Simulation summary

| Compound | Symmetry | Case | Method | Remark | Result | experiment |
|---|---|---|---|---|---|---|
| rock-salt uranium mononitride | - | - | BEEF-vdW | - | formation energy -1.32 eV per atom | formation enthalpy = -69.5 kcal/mol (298 K) |
| antifluorite magnesium silicide | - | - | revPBE+D3 | without LO-TO splitting | highest optical phonon frequency at Γ 308 cm-1 | highest zone-centre phonon = 266.9 cm⁻¹ (300 K, infrared-active TO mode) |
| zinc-blende AlAs | F-43m | - | B3LYP | - | V/N 23.6 A^3/atom | volume = 22.67 Å³/atom (diffraction) |
| fluorite-type praseodymium dihydride | - | - | r²SCANh | - | V/N 14.3 A^3/atom | volume = 13.99 Å³/atom (diffraction) |
| α-gadolinium metal | - | - | rVV10 | - | length of lattice vector a 3.611 Å; lattice constant c 5.765 Å | a = 3.64, c = 5.78 Å (293 K) |
| orthoferrite SmFeO3 | Pnma | - | HSE06+D3 | 4f levels left out | calculated energy gap 3.61 eV | optical gap = 2.06 eV |
| paraelectric antimony sulfide iodide | - | - | GGA-PBE | - | formation energy -0.32 eV per atom | SbSI (phase not stated): formation enthalpy = -25.4 kcal/mol (vapour pressure measurement) |
| orthorhombic Zn2BaAs2 | - | - | HSE06+D3 | - | calculated smallest valence-to-conduction band separation at the same k-point 0.71 eV | - |
| Re2P | Pnma, no. 62 | - | RPBE | - | V/N 14.0 A^3/atom | volume = 13.62 Å³/atom (diffraction) |
| CABB double perovskite | - | - | r²SCAN+rVV10, corrected for spin-orbit coupling | - | formation energy -1.26 eV per atom | - |
| CdBiO2Cl | P2_1/m, no. 11 | - | MS2 | - | calculated smallest valence-to-conduction band separation at the same k-point 3.32 eV | - |
| cubic cobalt monoxide | Fm-3m, no. 225 | - | GGA-PBE | - | calculated energy gap 0.00 eV | - |
| L12 Pt3Sc | Pm-3m, no. 221 | - | GGA-PBEsol | - | formation energy -1.07 eV per atom | formation enthalpy = -380 kJ/mol, or -0.98 eV/atom |
| C14 Laves phase Cr2Ti | - | - | HSE | - | magnetization M 0.76 μB/atom | - |
| CsIO3 | R3m | - | r²SCAN+D3 | - | V/N 20.1 A^3/atom | volume = 20.37 Å³/atom (296 K, diffraction) |
| CuSCN | Pbca | on the r2SCAN structure | CAM-B3LYP | - | calculated smallest valence-to-conduction band separation at the same k-point 6.61 eV | CuSCN (rhombohedral beta-CuSCN, R3m): smallest direct gap = 3.84 eV (film, UV-vis absorption) |